Calculated properties

The (100) face of Ca2Pt2In (space group #15) (19.3 Å film) was studied in BEEF-vdW, where its density of electronic states g(E) within roughly 0.2 eV on either side of the Fermi level equals 0.443 states/eV per atom.
Within LDA (VWN), V6Mo (space group #148) is found to have a density of electronic states g(E) within roughly 0.2 eV on either side of the Fermi level of 1.478 states/eV per atom.
The (111) face of Ti6CSb2 (space group #225) (14.3 Å film) was studied in HSE06 hybrid DFT, where its density of electronic states g(E) within roughly 0.2 eV on either side of the Fermi level equals 0.561 states/eV per atom.
The (001) face of K2NiCl4 (space group #139) (15.0 Å film) was studied in DFT (PBEsol), where its density of electronic states g(E) within roughly 0.2 eV on either side of the Fermi level equals 0.250 states/eV per atom, its near-EF spin polarization equals 13.32 % and its highest spin moment of any atom equals 0.223 μB.
TiTaMo2 (space group #63) was studied in DFT (PBEsol), where its density of electronic states g(E) within roughly 0.2 eV on either side of the Fermi level equals 1.227 states/eV per atom.
Within r2SCAN+SOC, CrRu2 (space group C2/m) is found to have a density of electronic states g(E) within roughly 0.2 eV on either side of the Fermi level of 0.977 states/eV per atom.
Within r2SCAN+rVV10, Mn4RhCo3 (space group I4/mmm) is found to have a density of electronic states g(E) within roughly 0.2 eV on either side of the Fermi level of 0.698 states/eV per atom, a near-EF spin polarization of 72.98 % and a highest spin moment of any atom of 3.220 μB.
Within HSE06 hybrid DFT, the (110) face of Sc5As4Se (space group #87) (18.1 Å film) is found to have a density of electronic states g(E) within roughly 0.2 eV on either side of the Fermi level of 0.199 states/eV per atom.
Within r2SCAN meta-GGA, a (101) film of TaIr (about 11 Å thick ({210} on the underlying cubic axes)) is found to have a density of electronic states g(E) within roughly 0.2 eV on either side of the Fermi level of 0.748 states/eV per atom.
Within r2SCAN meta-GGA, the (10-10) surface of Y3As2Bi (space group P-3m1) (10.7 Å film) is found to have a density of electronic states g(E) within roughly 0.2 eV on either side of the Fermi level of 0.216 states/eV per atom.
Within DFT (PBEsol), a (001) film of Y5GeTe4 (about 9 Å thick) is found to have a density of electronic states g(E) within roughly 0.2 eV on either side of the Fermi level of 0.442 states/eV per atom.
A sheet of scandium monochloride (space group #166) (3 layers) was studied in rVV10, where its density of electronic states g(E) within roughly 0.2 eV on either side of the Fermi level equals 1.845 states/eV per atom.
The (001) face of orthorhombic perovskite calcium ruthenium trioxide (10.6 Å film) was studied in r2SCAN meta-GGA, where its density of electronic states g(E) within roughly 0.2 eV on either side of the Fermi level equals 0.213 states/eV per atom and its near-EF spin polarization equals -99.66 %.
Within r2SCAN meta-GGA, TmAg2In (space group Fm-3m) is found to have a density of electronic states g(E) within roughly 0.2 eV on either side of the Fermi level of 2.318 states/eV per atom, a Fermi-surface average of vF of 1.593 10⁵ m/s, a near-EF spin polarization of -82.67 % and a highest spin moment of any atom of 1.554 μB.
Within DFT (PBEsol), YCuSi3 (space group #10) is found to have a density of electronic states g(E) within roughly 0.2 eV on either side of the Fermi level of 0.209 states/eV per atom.
Measurements on LuMn2Ge2 (I4/mmm) find an ordered moment of 2.32 μB (polycrystal, for Mn, 2 K, neutron powder diffraction). Within DFT (PBEsol), LuMn2Ge2 (space group #139) is found to have a density of electronic states g(E) within roughly 0.2 eV on either side of the Fermi level of 0.547 states/eV per atom, a near-EF spin polarization of -21.62 % and a highest spin moment of any atom of 1.980 μB.